Computed values

PET-OMat-S (machine-learned potential) predicts that trigonal MnMoP2 (P-3m1, no. 164) has a cell volume per atom of 13.6 A^3/atom.

DFT-PBE gives MnCo4Ni3 (P-4m2) (+2% uniaxial strain along [001], other dimensions held) an average nearest-neighbor distance of 2.494 Å, a minimum first-shell coordination distance d_min of Mn of 2.513 Å and a maximum distance from Mn to its first-shell neighbors of 2.572 Å.

DFT-r2SCAN predicts that simple cubic germanium has a density of 6.290 g cm⁻³, an average nearest-neighbor distance of 2.676 Å, a lattice parameter a of 2.676 Å and an average Ge-site bond length (6 nearest neighbors) of 2.676 Å. When Ge (α, Fd-3m) is measured, the density is 5.32 g/cm³.

WC gives tetragonal MgLaYO4 (I4mm, no. 107) (at 2 GPa) a cell volume per atom of 12.5 A^3/atom.

PBE+D3(BJ) predicts that trigonal TiPtSSe3 (P3m1, no. 156) has a heat of formation of -0.78 eV atom⁻¹.

DFT-PBEsol predicts that full-Heusler NbFe2Al (remark: without LO-TO splitting) has a highest-frequency Γ mode without LO–TO splitting of 347 cm⁻¹.

DFT-r2SCAN gives tetragonal BaCuRuAs2 (I-4m2, no. 119) (+3% uniaxial strain along [001], other dimensions held) an electronic density of states near the Fermi level (within about 0.2 eV) of 0.702 states/eV per atom, a strain energy per atom of 5.457 meV atom⁻¹ and a uniaxial stress (tension positive) of 2.599 GPa.

DFT-r2SCAN predicts that hexagonal YGa2 (P6/mmm, no. 191) (remark: doubtful: two programs disagree under PBEsol) has a softest optical mode frequency at q = 0 (negative if unstable) of 49.65 cm⁻¹.

PET-OMat-S (machine-learned potential) gives monoclinic GaAl3Sb2As2 (Pm, no. 6) a softest optical mode frequency at q = 0 (negative if unstable) of 52.66 cm⁻¹.

DFT (LDA) gives trigonal Ge2Sc2S5 (P-3m1, no. 164) a cell volume per atom of 19.4 A^3/atom.

PBE+U gives hexagonal Eu2YCo13C2 (P6/mmm, no. 191) a calculated k-mesh bandgap (can be wider than the actual bandgap, values under 0.1 eV given as 0) of 0.00 eV.

DFT (LDA) gives NiBr2 (R-3m) a cell volume per atom of 21.5 A^3/atom. Measurements on NiBr2 (R-3m) find a volume of 24.21 Å³/atom (diffraction).

Tersoff (force field) predicts that GeSi5 (Imm2) (+1% uniaxial strain along [001]) has a cell volume per atom of 20.5 A^3/atom.

MS2 gives B2 WMo a cell volume per atom of 15.5 A^3/atom.

DFT (LDA) gives wurtzite InSb (P63mc) (+1% biaxial strain in the (11-20) plane) a calculated band gap of 0.00 eV. In the lab, unstrained InSb (cubic, F-43m) shows a band gap of 0.18 eV (300 K).

PET-MAD-S 1.6 (machine-learned potential) predicts that orthorhombic CsAu2Cl3 (Cmcm, no. 63) (remark: without LO-TO splitting) has a highest-frequency Γ mode without LO–TO splitting of 273 cm⁻¹.